First-principles data

PET-MAD-S 1.6+D3(BJ) (machine-learned potential) predicts that CaAgTeCl [R-3m] has a lowest optical-branch frequency at the BZ center (negative for an imaginary mode) of 38.79 cm-1.
GGA-PBEsol gives HfFe6Ge6 [P6/mmm] (-2.4% biaxial strain in the (10-10) plane, other dimensions held) a net magnetization of 0.55 μB/atom.
MACE-MPA-0 (machine-learned potential) predicts that GaAl6NP6 [Cm] has a V/N of 19.0 Å3/atom.
WC gives Ca3Cu2O4Cl2 [I4/mmm] a mean density of states in a window of roughly ±0.4 eV centred on E_F of 0.148 states/eV per atom.
rVV10 predicts that C2H6Hg2O6S2 [C2/c] (at 4.5 GPa) has an electron effective mass of 0.65 m_e.
GGA-PBEsol gives Ba3Y4O9 [R3] (-2.4% biaxial strain in the (0001) plane) a strain energy of 15.27 meV atom⁻¹ and a mean in-plane normal stress in the tension-positive convention of -6.030 GPa.
HISS gives VSe [P63/mmc] (+2.4% biaxial strain in the (10-10) plane, other dimensions held) (remark: not the ground state) a maximum local spin moment of 2.772 μ_B.
r2SCAN+rVV10 gives MoOBr2 (molybdenum oxide dibromide) [C2/m] (+1.2% biaxial strain in the (100) plane) a cell parameter a of 13.73 Å, a unit-cell edge length b of 3.811 Å, a cell parameter along the c axis of 6.903 Å, a mass per unit volume of 5.190 g/cm^3, a mean NN distance of 2.247 Å and a minimum first-shell distance around O of 1.906 Å.
r2SCAN meta-GGA predicts that Sc2YAlN4 [P4mm] has a computed band gap of 0.38 eV.
r2SCAN meta-GGA predicts that ordered Ba0.5Sr0.5FeO3 [P4/mmm] (+4.5% shear strain between [001] and [100]) has a mean NN distance of 2.081 Å, a minimum first-shell distance around Ba of 2.739 Å and a d_max from Ba to its first coordination shell of 2.853 Å.
PET-OMat-S (machine-learned potential) gives MgTa2O6 (magnesium ditantalate) [P42/mnm] (-3% uniaxial strain along [110]) a V/N of 11.5 Å3/atom. Experiment gives unstrained MgTa2O6 (P42/mnm) a volume of 11.38 Å³/atom (diffraction).
r2SCAN+D3(BJ)-ATM predicts that C5H3BrN2Te2 [P1] (at 4 GPa) (remark: doubtful) has an electron effective mass of 0.29 m_e.
r2SCAN meta-GGA gives LuTe (lutetium monotelluride) [P63/mmc] (remark: doubtful) a mean density of states in a window of roughly ±0.2 eV centred on E_F of 0.370 states/eV per atom.
GGA-PBEsol gives MgLaNi2In2 [P-3m1] a mean density of states in a window of roughly ±0.2 eV centred on E_F of 0.745 states/eV per atom.
r2SCAN+D3(BJ) gives MnRhO4 [P21] (remark: doubtful) a mean density of states in a window of roughly ±0.4 eV centred on E_F of 0.369 states/eV per atom, a spin polarization P close to the Fermi level of 64.53 % and a maximum local spin moment of 2.735 μ_B.
TASK predicts that rock-salt NaF [Fm-3m] (+1.6% biaxial strain in the (001) plane, other dimensions held) has an electron effective mass of 0.62 m_e.
r2SCAN+rVV10 gives Mg4RhPd2Ag [R-3m] (+3% biaxial strain in the (0001) plane) a computed band gap of 0.00 eV.
DFT-LDA predicts that BaSiP2O8 [C2/m] (remark: doubtful: it includes the strain energy of another functional's geometry) has a formation energy from the elements of -2.92 eV atom⁻¹.
GGA-PBEsol gives Sr2Ta2O7 (strontium pyrotantalate) [Cmc21] (+2% biaxial strain in the (001) plane) a strain energy of 9.234 meV atom⁻¹ and a mean in-plane normal stress in the tension-positive convention of 5.477 GPa.
GFN1-xTB (tight binding) predicts that Ga4NAs3 [Pmm2] has a V/N of 20.7 Å3/atom.
HSE06+D3 gives CO2 (carbon dioxide) [P42/mnm] (remark: doubtful: two programs disagree under rVV10) a V/N of 15.1 Å3/atom. Measurements on CO2 (Pa-3) find a volume of 14.82 Å³/atom (150 K, diffraction).
GGA-PBEsol predicts that Pt2PdNi3 [P3m1] has a net magnetization of 0.51 μB/atom.
MACE-MPA-0 (machine-learned potential) predicts that ordered BaAg2In1.5Ga0.5 [P-4m2] (+0.5% uniaxial strain along [110]) has a V/N of 27.3 Å3/atom.
PET-OMAD-S (machine-learned potential) gives Ni3Te4 [R-3m] (at 5 GPa) a V/N of 18.7 Å3/atom.